Simulation summary

copper indium diselenide (R3m, rhombohedral), (11-20) facet, 4.1 Å film by DFT-PBEsol => E_vac − E_VBM 5.32 eV [experiment: CuInSe2 (I-42d): ionisation energy = 5.65 eV (single crystal, (011) face, photoelectron spectroscopy)]
2H beta-gallium selenide, two-dimensional structure, 3 layers by PBE+D3(BJ) => average nearest-neighbor distance 2.460 angstrom, thickness excluding van der Waals radii 20.76 angstrom, mean layer spacing 7.977 angstrom